Computed values

In3BN2P2 (space group P-4m2, #115)
functional: DFT (PBEsol)
Debye temperature derived from elastic moduli: 380.7 K

Cd6S5Se (space group Pmm2, #25)
functional: PET-MAD-S 1.6 (machine-learned potential)
formation energy: -0.82 eV atom⁻¹

ordered Cd0.8Zn0.2S0.8Se0.2 (space group R3m, #160), +1.2% biaxial strain in the (0001) plane
functional: Stillinger-Weber (force field)
strain energy: 3.010 meV atom⁻¹
average in-plane stress (tensile positive): 1.629 GPa

Lu2NO (space group R-3m, #166)
functional: DFT (LDA)
density of states N(E) averaged over approximately EF ± 0.2 eV: 0.219 states/eV per atom
avg. Fermi velocity vF: 8.745 10⁵ m/s

Ca2CdZn2Te5 (space group I-4m2, #119)
functional: MS-PBEl
electron band mass: 0.18 m_e

B2AsN (space group P-4m2, #115), +1.5% biaxial strain in the (001) plane, other dimensions held
functional: DFT (PBEsol)
strain energy: 5.803 meV atom⁻¹
average in-plane stress (tensile positive): 6.973 GPa

ordered Cd0.2Hg0.4Zn0.4S (space group R3m, #160)
functional: DFT (r2SCAN)
formation energy: -0.62 eV atom⁻¹

Sr2LaNbO6 (space group R-3)
functional: MACE-MPA-0+D3(BJ) (machine-learned potential)
incompressibility: 121 GPa

Y3Mg2In (space group P4/mmm, #123)
functional: hybrid DFT (HSE06)
density of states N(E) averaged over approximately EF ± 0.2 eV: 0.674 states/eV per atom

MgZnSnO4 (space group Imma, #74)
functional: DFT (r2SCAN)
formation energy: -2.13 eV atom⁻¹

FeCoNiPt (space group Pmmm, #47)
functional: DFT (r2SCAN)
net magnetic moment μ: 1.51 μ_B/atom
observed: FeCoNiPt (alloy, Fm-3m): saturation moment per atom = 1.452 μB (50 K, isothermal magnetization)

Sn2TiS3Se3 (space group P3m1, #156)
functional: rVV10
remark: doubtful: the gap is so narrow that the bands may be inverted
electron band mass: 0.71 m_e

Sr3SeTe2 (space group Immm, #71)
functional: DFT (PBEsol)
remark: doubtful
electron band mass: 0.36 m_e

VRu2Si (space group Fm-3m, #225)
functional: DFT (r2SCAN)
remark: not the ground state
cell volume per atom: 12.8 Å³ per atom

HgRhNiIn (space group F-43m, #216)
functional: MACE-MPA-0 (machine-learned potential)
remark: without LO-TO splitting
highest phonon wavenumber at q = 0 (without LO–TO splitting): 158 cm^-1

TiCuIn (space group P63/mmc, #194)
functional: DFT (r2SCAN)
density: 7.575 g/cm³
average distance from each atom to its closest neighbor: 2.677 Å
a-axis length: 4.449 Å
cell length c: 5.785 Å
⟨d⟩ from the Ti site to its 14 NNs: 2.940 Å

HfNb3Ru2Zn2 (space group I4mm, #107)
functional: DFT (r2SCAN)
cell volume per atom: 16.3 Å³ per atom

CaCu2Sn2 (space group C2/m, #12), on the lattice of SrCu2Sn2
functional: PET-MAD-S 1.6 (machine-learned potential)
remark: without LO-TO splitting
highest phonon wavenumber at q = 0 (without LO–TO splitting): 203 cm^-1

V3Te4 (space group P63/m)
functional: PET-MAD-S 1.6 (machine-learned potential)
remark: without LO-TO splitting
highest phonon wavenumber at q = 0 (without LO–TO splitting): 292 cm^-1

cesium sodium iron chloride double perovskite, +2.25% shear strain between [001] and [110]
functional: DFT (r2SCAN)
lowest zone-centre optic mode frequency (negative when imaginary): 50.70 cm^-1

Zr2In2N (space group R-3m, #166)
functional: r²SCAN+D3(BJ)-ATM
formation energy: -1.00 eV atom⁻¹

BaZn2Sn (space group R-3m, #166)
functional: DFT (PBEsol)
remark: doubtful
intraband plasma frequency ωp (E ∥ c): 4.067 eV

K2NiF4-type Sr2MnO4, -1.2% biaxial strain in the (100) plane
functional: hybrid DFT (HSE06)
remark: not the ground state
cell volume per atom: 12.5 Å³ per atom
observed: unstrained Sr2MnO4 (I4/mmm): volume = 12.80 Å³/atom (diffraction)

Tl3In2Cl2Br3 (space group Cm, #8)
functional: r²SCAN+rVV10
remark: doubtful
mh* (harmonic average over directions): 0.392 m_e

γ-indium monoselenide, +2.4% biaxial strain in the (0001) plane
functional: rev-vdW-DF2
lowest zone-centre optic mode frequency (negative when imaginary): 37.89 cm^-1

Ti6Ga2C (space group P4/mmm, #123), -2% uniaxial strain along [001]
functional: DFT (r2SCAN)
lowest zone-centre optic mode frequency (negative when imaginary): 144.0 cm^-1

W4Nb3 (space group R-3m, #166)
functional: DFT (PBEsol)
computed band gap: 0.00 eV

ordered HgSe0.75S0.25 (space group Amm2, #38), at 2 GPa
functional: DFT (r2SCAN)
a-axis length: 4.331 Å
b lattice parameter: 10.44 Å
cell length c: 10.24 Å
density: 7.683 g/cm³
average distance from each atom to its closest neighbor: 2.571 Å
shortest S–neighbor distance in the first coordination shell: 2.507 Å

Ti3Zn2Al (space group P4/mmm, #123)
functional: DFT (r2SCAN)
remark: without LO-TO splitting
highest phonon wavenumber at q = 0 (without LO–TO splitting): 320 cm^-1

ordered Sc0.5Ga0.25Al0.25N (space group P2/m, #10), +1% uniaxial strain along [100]
functional: B3PW91
remark: doubtful: the step to a band edge, which was taken from another method's bands, may not hold here
computed band gap: 2.65 eV

Ba2LaTaO6 (space group C2/m, #12)
functional: DFT (r2SCAN)
lowest zone-centre optic mode frequency (negative when imaginary): 62.52 cm^-1
mean high-frequency relative permittivity: 4.312
static refractive index n(0) averaged over directions: 2.077

ZrSn2S4Se2 (space group P3m1), at 2 GPa
functional: r²SCAN+D3(BJ)
(V − V0)/V0: -5.468 %